{"compound": "trigonal Bi2 Ge1 S7 Sb2", "space_group": "P-3m1, #164", "method": "LDA", "calculated band gap [eV]": 0.34}
{"compound": "rhombohedral ordered In0.5GaAl0.5O3", "space_group": "R3, #146", "method": "SevenNet-0 (machine-learned potential)", "single-crystal elastic constant C44 [GPa]": 65.37, "Poisson's ratio (Voigt–Reuss–Hill average)": 0.319, "polycrystalline P-wave velocity [km s⁻¹]": 6.889, "transverse acoustic velocity vT in polycrystalline form [km s⁻¹]": 3.550, "Debye temperature derived from elastic moduli [K]": 542.2}
{"compound": "cubic Al1 Cu1 In1", "space_group": "F-43m, #216", "system": "in the unit cell of AuInAl", "method": "PBE", "average nearest-neighbour interatomic distance [Å]": 2.757, "⟨d⟩ from the Cu site to its 8 NNs [Å]": 2.757}
{"compound": "normal spinel MgAl2O4", "system": "under biaxial strain of -0.5% in the (001) plane", "experimental value": "unstrained MgAl2O4 (Fd-3m): volume 9.87 Å³/atom (diffraction)", "method": "rigid-ion Morse (force field)", "V/N [Å3/atom]": 9.4}
{"compound": "SbBN2", "space_group": "P-3m1", "method": "LDA", "V/N [Å3/atom]": 13.7}
{"compound": "rutile (TiO2)", "experimental value": "band gap 3.05 eV (rutile, approximate)", "method": "PBEsol", "calculated band gap [eV]": 1.72}
{"compound": "hexagonal Cl1 Cs2 Hf1 P1", "space_group": "P-6m2, #187", "method": "PET-OMat-S (machine-learned potential)", "single-crystal elastic constant C44 [GPa]": 4.26, "Poisson's ratio (Voigt–Reuss–Hill average)": 0.388, "polycrystalline P-wave velocity [km s⁻¹]": 2.899, "transverse acoustic velocity vT in polycrystalline form [km s⁻¹]": 1.239, "Debye temperature derived from elastic moduli [K]": 122.0}
{"compound": "trigonal Hg3 Se1 Te2", "space_group": "P3m1, #156", "method": "PET-OMAD-S+D3(BJ) (machine-learned potential)", "enthalpy of formation [eV atom⁻¹]": -0.06}
{"compound": "orthorhombic O6 Sc1 Sn2 Ta1", "space_group": "Amm2, #38", "method": "PBE", "remark": "doubtful: it includes the strain energy of another functional's geometry", "enthalpy of formation [eV atom⁻¹]": -2.37}
{"compound": "HfFe3", "space_group": "R-3m", "method": "PBEsol", "total magnetic moment per atom [μB per atom]": 1.41}
{"compound": "Zr2Ni", "space_group": "I4/mcm", "experimental value": "volume 18.47 Å³/atom (diffraction)", "method": "EAM (force field)", "V/N [Å3/atom]": 17.8}
{"compound": "cubic Cs3 Sb1", "space_group": "Fm-3m, #225", "system": "P = 2 GPa", "method": "r²SCAN+D3(BJ)-ATM", "V/N [Å3/atom]": 42.4}
{"compound": "ordered Hf0.5Zr0.5S0.75Se1.25", "system": "two-dimensional (2D) nanosheet", "method": "PBE", "IP [eV]": 5.68}
{"compound": "monoclinic Ge1 Si3 Ti1 V1", "space_group": "C2, #5", "system": "uniaxial [001] strain of -0.8%", "method": "PBE", "electronic density of states near the Fermi level (within about 0.2 eV) [states/eV per atom]": 0.344, "E(ε) − E(0) [meV per atom]": 0.928, "σ (uniaxial, tension positive) [GPa]": -2.650}
{"compound": "stishovite (SiO2)", "space_group": "P4_2/mnm, #136", "experimental value": "optical gap 8.75 eV (single crystal, 290 K, optical absorption threshold)", "method": "LDA", "calculated band gap [eV]": 5.56}
{"compound": "trigonal Cr1 Na1 S2", "space_group": "P-3m1, #164", "method": "HSEsol", "total magnetic moment per atom [μB per atom]": 0.75}
{"compound": "orthorhombic ordered Sn0.75Ge0.25O2", "space_group": "Pmmm, #47", "system": "shear strain of +2.25% between the [001] and [010] directions", "method": "mBJ", "electron effective mass [m_0]": 0.24}
{"compound": "tetragonal ordered Hf0.5Zr0.5Si0.5Ge0.5O4", "space_group": "I-4m2, #119", "method": "SevenNet-0 (machine-learned potential)", "minimum optical phonon frequency ω_min at the Γ point (imaginary modes negative) [cm⁻¹]": 119.5}
{"compound": "monoclinic Bi1 Sb3 Se4 Te2", "space_group": "Pm, #6", "method": "GW (G₀W₀@PBE)", "calculated minimum direct band gap [eV]": 0.421}
{"compound": "trigonal C1 Ge2 Si2 Sn1", "space_group": "P3m1, #156", "system": "under biaxial strain of +2% in the (0001) plane", "method": "PBEsol", "E(ε) − E(0) [meV per atom]": 9.886, "average in-plane normal stress (+ tensile, − compressive) [GPa]": 3.947}
{"compound": "cubic Li2 Mg1", "space_group": "Fd-3m, #227", "system": "(001) in-plane biaxial strain of +2%, no out-of-plane cell relaxation", "method": "LDA", "minimum optical phonon frequency ω_min at the Γ point (imaginary modes negative) [cm⁻¹]": 70.56}
{"compound": "vacancy-ordered double perovskite Cs2HfI6", "method": "HSE06", "calculated band gap [eV]": 3.17}
{"compound": "α-Ti", "experimental value": "shear modulus 44.8 GPa (polycrystal, 298 K), Young's modulus 105 GPa (alpha, polycrystal), C11 162.4 GPa (single crystal, 300 K), C12 92 GPa (hcp)", "method": "PBEsol", "electronic density of states near the Fermi level (within about 0.2 eV) [states/eV per atom]": 1.061, "mean Fermi speed [10⁵ m/s]": 2.594, "GH [GPa]": 44.64, "modulus of elasticity (Hill average) [GPa]": 119.0, "single-crystal elastic constant C11 [GPa]": 178.3, "single-crystal elastic constant C12 [GPa]": 93.01}
{"compound": "tetragonal Ca1 Pb1 Te2", "space_group": "P4/mmm, #123", "system": "(001) in-plane biaxial strain of +2.4%, no out-of-plane cell relaxation", "method": "PBE0@PBE", "calculated minimum direct band gap [eV]": 2.083}